## Ca2NiLi3Ga4 (P-4m2)
DFT-PBEsol results
remark: without LO-TO splitting
highest phonon wavenumber at q = 0 (without LO–TO splitting): 471 1/cm

## BaHg2P2 (P-3m1)
DFT-PBEsol results
remark: without LO-TO splitting
highest phonon wavenumber at q = 0 (without LO–TO splitting): 225 1/cm

## YTiNbIr$_{2}$ (#119)
PET-OMAD-S (machine-learned potential) results
remark: without LO-TO splitting
highest phonon wavenumber at q = 0 (without LO–TO splitting): 285 1/cm

## SnPb$_{2}$Si$_{13}$ (#111)
GFN1-xTB (tight binding) results
remark: without LO-TO splitting
highest phonon wavenumber at q = 0 (without LO–TO splitting): 423 1/cm

## Y$_{4}$Cu$_{2}$ZnGa (#166)
PET-OMat-S (machine-learned potential) results
remark: without LO-TO splitting
highest phonon wavenumber at q = 0 (without LO–TO splitting): 161 1/cm

## CsPo (F-43m)
DFT-PBEsol results
remark: without LO-TO splitting
highest phonon wavenumber at q = 0 (without LO–TO splitting): 51 1/cm

## V$_{3}$IrN (#221)
DFT-r2SCAN results
remark: without LO-TO splitting
highest phonon wavenumber at q = 0 (without LO–TO splitting): 721 1/cm

## Fe$_{3}$CoMn$_{2}$ (#12)
SevenNet-0 (machine-learned potential) results
remark: without LO-TO splitting
highest phonon wavenumber at q = 0 (without LO–TO splitting): 259 1/cm

## SrNiHgGa$_{2}$ (#123)
SevenNet-0 (machine-learned potential) results
remark: without LO-TO splitting
highest phonon wavenumber at q = 0 (without LO–TO splitting): 283 1/cm

## PdAu$_{5}$Ni$_{4}$ (#65)
PET-OMat-S (machine-learned potential) results
remark: without LO-TO splitting
highest phonon wavenumber at q = 0 (without LO–TO splitting): 218 1/cm

## Pb$_{3}$GeO$_{5}$ (#215)
DFT-PBEsol results
remark: without LO-TO splitting
highest phonon wavenumber at q = 0 (without LO–TO splitting): 722 1/cm

## V$_{7}$Ru (#139)
MACE-MPA-0 (machine-learned potential) results
remark: without LO-TO splitting
highest phonon wavenumber at q = 0 (without LO–TO splitting): 279 1/cm

## SrMn$_{2}$N$_{3}$ (#63)
PET-OMat-S (machine-learned potential) results
remark: without LO-TO splitting
highest phonon wavenumber at q = 0 (without LO–TO splitting): 758 1/cm

## KNaAl$_{2}$Ge$_{2}$ (#99)
DFT-r2SCAN results
remark: without LO-TO splitting
highest phonon wavenumber at q = 0 (without LO–TO splitting): 338 1/cm

## KCaBi (#129)
PET-OMAD-S+D3(BJ) (machine-learned potential) results
remark: without LO-TO splitting
highest phonon wavenumber at q = 0 (without LO–TO splitting): 203 1/cm

## BeSrCaFeO$_{6}$ (#216)
DFT-PBEsol results
remark: without LO-TO splitting
highest phonon wavenumber at q = 0 (without LO–TO splitting): 799 1/cm

## HfZrAsP (#187)
PET-MAD-S 1.6 (machine-learned potential) results
remark: without LO-TO splitting
highest phonon wavenumber at q = 0 (without LO–TO splitting): 388 1/cm

## RuCoNi2Al6 (P3m1)
DFT-PBEsol results
remark: without LO-TO splitting
highest phonon wavenumber at q = 0 (without LO–TO splitting): 385 1/cm

## Ti$_{3}$NbSi$_{2}$ (#42)
PET-OMat-S (machine-learned potential) results
remark: without LO-TO splitting
highest phonon wavenumber at q = 0 (without LO–TO splitting): 429 1/cm

## C6H3I3 (P212121), at 4.5 GPa
HSE06+D3 results
remark: without LO-TO splitting
highest phonon wavenumber at q = 0 (without LO–TO splitting): 3219 1/cm

## MgCo2O3 (Cmmm)
PET-OMat-S (machine-learned potential) results
remark: without LO-TO splitting
highest phonon wavenumber at q = 0 (without LO–TO splitting): 658 1/cm

## C$_{4}$H$_{10}$O (#1)
SevenNet-0+D3(BJ) (machine-learned potential) results
remark: without LO-TO splitting
highest phonon wavenumber at q = 0 (without LO–TO splitting): 3184 1/cm

## BaTa$_{2}$S$_{6}$ (#12)
PET-OMat-S (machine-learned potential) results
remark: without LO-TO splitting
highest phonon wavenumber at q = 0 (without LO–TO splitting): 421 1/cm

## CO$_{2}$ (#60), at 4.5 GPa
CHGNet 0.3.0+D3(BJ) (machine-learned potential) results
remark: without LO-TO splitting
highest phonon wavenumber at q = 0 (without LO–TO splitting): 2347 1/cm
experiment: CO2 (alpha-CO2 (cubic), Pa-3): highest zone-centre phonon 2344 cm⁻¹ (film, 65 K, infrared transmission spectroscopy)

## VPt$_{3}$Zn$_{2}$ (#123)
SevenNet-l3i5 (machine-learned potential) results
remark: without LO-TO splitting
highest phonon wavenumber at q = 0 (without LO–TO splitting): 269 1/cm

## RbGeBi (#186)
N12 results
remark: without LO-TO splitting
highest phonon wavenumber at q = 0 (without LO–TO splitting): 185 1/cm

## Ta$_{4}$Ir$_{3}$ (#191)
MACE-MPA-0 (machine-learned potential) results
remark: without LO-TO splitting
highest phonon wavenumber at q = 0 (without LO–TO splitting): 246 1/cm

## HfTi$_{2}$N$_{3}$ (#11)
MACE-MPA-0 (machine-learned potential) results
remark: without LO-TO splitting
highest phonon wavenumber at q = 0 (without LO–TO splitting): 552 1/cm

## Ni9AuSi2 (P4/mmm)
SevenNet-l3i5 (machine-learned potential) results
remark: without LO-TO splitting
highest phonon wavenumber at q = 0 (without LO–TO splitting): 295 1/cm

## C15 ZrCo$_{2}$ (#227), +1% biaxial strain in the (001) plane
DFT-r2SCAN results
remark: without LO-TO splitting
highest phonon wavenumber at q = 0 (without LO–TO splitting): 296 1/cm

## Y2CrNiGe4 (Amm2)
DFT-PBEsol results
remark: not the ground state; without LO-TO splitting
highest phonon wavenumber at q = 0 (without LO–TO splitting): 312 1/cm

## C$_{8}$O$_{4}$Te$_{2}$ (#58)
r2SCAN+D4 results
remark: without LO-TO splitting
highest phonon wavenumber at q = 0 (without LO–TO splitting): 1832 1/cm